First-principles data

Calculations on perovskite KMgF3 [Pm-3m] with GW (G0W0@LDA) yield a computed smallest direct gap of 11.97 eV.
Calculations on CaPbS2 [P4/mmm] with HSE06@PBE yield a computed smallest direct gap of 1.169 eV.
Calculations on Pb2ZrTiO6 [P4mm] (-3% uniaxial strain along [001]) with GW (G0W0@PBE) yield a computed smallest direct gap of 3.593 eV.
With HSEsol, we obtain for ordered Lu$_2$In$_2$Al$_{0.5}$Ga$_{0.5}$N$_5$ [Pm, No. 6] (using the Sc$_4$In$_4$AlGaN$_{10}$ cell parameters) a computed smallest direct gap of 2.964 eV.
With rSCAN, we obtain for ordered Zr$_{0.25}$Ti$_{0.75}$O$_2$ [P$\bar{4}$m2, No. 115] a computed smallest direct gap of 2.561 eV.
Calculations on tetragonal calcium tungstate (biaxially strained by -3% in the (001) plane) with DFT-PBE yield a computed smallest direct gap of 4.035 eV.
Experiment gives Mg0.5Zn0.5O (alloy, P63mc) a band gap of 4.5 eV (film). With HSE06@PBE, we obtain for ordered Mg$_{0.5}$Zn$_{0.5}$O [R3m, No. 160] (biaxially strained by -1.6% in the (0001) plane) a computed smallest direct gap of 3.498 eV.
In experiments on SrTiO3 (Pm-3m) at ambient pressure, the smallest direct gap is 3.85 eV (spectroscopic ellipsometry at room temperature). With HSEsol, we obtain for strontium titanate [P4mm, No. 99] (at 1.5 GPa) a computed smallest direct gap of 3.607 eV.
Calculations on a two-dimensional crystal of SnSb$_2$Te$_4$ with hybrid DFT (HSE06) (remark: doubtful: the step to a band edge, which was taken from another method's bands, may not hold here) yield a computed smallest direct gap of 0.947 eV.
Calculations on Te$_3$SeO$_{12}$ [P4/m, No. 83] (at 10 GPa) with DFT-PBEsol (remark: doubtful: the gap is so narrow that the bands may be crossed or inverted) yield a computed smallest direct gap of 0.050 eV.
When HfSe2 (1T, P-3m1) at ambient pressure is measured, the smallest direct gap is 2.02 eV (reflectivity). With r²SCAN+D3(BJ), we obtain for 1T-hafnium diselenide [P$\bar{3}$m1, No. 164] (at 3 GPa) a computed smallest direct gap of 1.518 eV.
With SCAN, we obtain for Hf$_3$SrBa$_2$O$_9$ [Cmmm, No. 65] (at 5 GPa) a computed smallest direct gap of 4.398 eV.
Calculations on ordered ZnS$_{0.5}$Se$_{0.5}$ [P3m1, No. 156] with HSE06@PBE yield a computed smallest direct gap of 2.575 eV.
Calculations on InPS$_2$Te$_2$ [C2, No. 5] (-3% biaxial (001) strain at constant perpendicular cell length) with HSE06@PBE (remark: doubtful: the step to a band edge, which was taken from another method's bands, may not hold here) yield a computed smallest direct gap of 0.899 eV.
Measurements on unstrained SiO2 (P42/mnm) find an optical gap of 8.75 eV (single crystal, 290 K, optical absorption threshold). With SCAN, we obtain for silica [Pna2$_1$, No. 33] (biaxially strained by -3% in the (001) plane) a computed smallest direct gap of 6.258 eV.
With DFT-PBE, we obtain for SnHfSi$_2$O$_8$ [I$\bar{4}$m2, No. 119] a computed smallest direct gap of 2.984 eV.